Benchmark for Cs(HF)(H2PO4) (Pbca)

### Volume
| source | value | notes |
|---|---|---|
| r2SCAN meta-GGA | 13.81 Å³/atom | calculated |
| experiment | 13.78 Å³/atom | diffraction |